First-principles data

Ti4TaC4 (I4/m); r2SCAN; spectral reflectance R(λ) at 450 nm: 43 %; spectral reflectance R(λ) at 550 nm: 50 %; spectral reflectance R(λ) at 633 nm: 54 %; spectral reflectance R(λ) at 650 nm: 54 %
monoclinic Y₆ZnTe₅ (C2/m, No. 12); r2SCAN+rVV10; spectral reflectance R(λ) at 450 nm: 23 %; spectral reflectance R(λ) at 550 nm: 28 %; spectral reflectance R(λ) at 633 nm: 32 %; spectral reflectance R(λ) at 650 nm: 33 %
cubic Rh₂Si (Fm3̄m, No. 225); r2SCAN; minimum Rh–Si interatomic distance: 2.41 angstrom
orthorhombic PbCuScSe₃ (Cmcm, No. 63); r2SCAN; hole effective mass along a: 0.31 m0; m_h* (∥ c): 1.1 m0; hole mass along the b-axis: 2.8 m0
tetragonal ordered SrAg₂In₁.₅Ga₀.₅ (P4̄m2, No. 115); r2SCAN; unscreened Drude plasma energy: 5.53 eV; minimum Drude plasma frequency over polarization directions: 4.29 eV; lowest plasmon energy: 9.78 eV; −ε_1/ε_2 at 633 nm: 1.7; absorptance averaged over the solar spectrum in the opaque limit: 25 %; VLT (10 nm film): 43 %
tetragonal Ni₅Zn₂Si (I4/mmm, No. 139); r2SCAN; density of states at the Fermi energy: 0.51 per eV per atom
monoclinic LiAl(SO₄)₂ (C2/m, No. 12); r2SCAN; computed VBM–CBM gap: 6.70 eV
orthorhombic Ba₂Ta₂O₇ (Imma, No. 74); r2SCAN shifted to the HSE06 gap; direct optical absorption onset E_onset at 1 μm⁻¹: 5.04 eV; computed absorption threshold measured from the band-gap energy: 0.53 eV; direct optical absorption onset E_onset at 10 μm⁻¹: 5.45 eV; optical absorption coefficient for vertical transitions at a wavelength of 589 nm: 0.00 per μm; limiting efficiency of a 0.5-micrometre-thick solar cell based on the direct absorption spectrum: 0.0 %
tetragonal PdZnAl (I4mm, No. 107); r2SCAN; real part of the dielectric function at 633 nm: -6.3; absorptive part ε_2 of the complex permittivity for 633 nm light: 16
hexagonal MgHfIn (P6₃/mmc, No. 194); r2SCAN; real part of the dielectric function at 633 nm: 8.2; absorptive part ε_2 of the complex permittivity for 633 nm light: 21
orthorhombic Ni₃Cu (Pmmm, No. 47); r2SCAN; per-atom electron population of the occupied Ni(3d) states: 8.8; band center ε_3d − E_F of occupied Ni states: -2.13 eV; per-atom electron population of the occupied Cu(3d) states: 9.7; band center ε_3d − E_F of occupied Cu states: -3.10 eV
monoclinic Ca₂Zn₂Al (C2/m, No. 12); r2SCAN; minimum Zn–Al interatomic distance: 2.59 angstrom; smallest zinc–zinc separation d_min: 2.59 angstrom; minimum Ca–Zn interatomic distance: 3.10 angstrom
tetragonal ScHfZr₄Ge₄ (P4/m, No. 83); r2SCAN; mean Sc Bader volume: 12.8 Å³; mean Hf Bader volume: 18.6 Å³; mean Zr Bader volume: 16.9 Å³; mean Ge Bader volume: 23.7 Å³
MoP2O7 (P21); r2SCAN+U; mean atomic volume: 13.8 A^3/atom [expt.: MoP2O7 (Pa-3): volume 12.53 Å³/atom (diffraction)]
AlB2-type BaGa₂ (P6/mmm, No. 191); r2SCAN; smallest gallium–gallium separation d_min: 2.55 angstrom; minimum Ba–Ga interatomic distance: 3.62 angstrom
Li8InO6 (R-3); r2SCAN; magnitude of C_Q(O): 3.48 MHz; highest ν_NQR(O): 1.04 MHz
rhombohedral Ca₂Mg₁₅In₂ (R3̄m, No. 166); r2SCAN; mean atomic volume: 24.7 A^3/atom
tetragonal In₂PuO₆ (P4₂/mnm, No. 136); r2SCAN+U; absolute value of the spin moment μ_S at the Pu site (SOC included): 2.04 μB; total spin magnetization with SOC: 1.91 μB per formula unit
ScNbMo4 (F-43m); r2SCAN; per-atom electron population of the occupied Sc(3d) states: 1.7; band center ε_3d − E_F of occupied Sc states: -1.60 eV; per-atom electron population of the occupied Nb(4d) states: 4.1; band center ε_4d − E_F of occupied Nb states: -1.64 eV; per-atom electron population of the occupied Mo(4d) states: 5.3; band center ε_4d − E_F of occupied Mo states: -2.36 eV
tetragonal CaYAuZn (P4mm, No. 99); r2SCAN; electric field gradient V_zz at Ca: -0.76 ×10²¹ V/m²; quadrupole asymmetry parameter for calcium: 0.00; magnitude of C_Q(Ca): 0.747 MHz; highest ν_NQR(Ca): 0.160 MHz; electric field gradient V_zz at Y: 1.77 ×10²¹ V/m²; quadrupole asymmetry parameter for yttrium: 0.00
rhombohedral ScNb₃Fe₈ (R3m, No. 160); r2SCAN; average Bader charge of Sc: 1.49 e; average Bader charge of Nb: 0.78 e; average Bader charge of Fe: -0.48 e
tetragonal ordered Sr₀.₅Ca₀.₅Te (P4/mmm, No. 123); r2SCAN+rVV10; mean atomic volume: 34.6 A^3/atom
rhombohedral Zr₂Co₃Pt (R3̄m, No. 166); r2SCAN; Zr 4d PDOS at E_F (states/eV/Zr atom): 0.97; Co 3d PDOS at E_F (states/eV/Co atom): 0.68; Pt 5d PDOS at E_F (states/eV/Pt atom): 0.18
hexagonal Sr₅In₃ (P6₃/mcm, No. 193); r2SCAN; mean atomic volume: 39.6 A^3/atom [expt.: Sr5In3 (I4/mcm): volume 39.25 Å³/atom (diffraction)]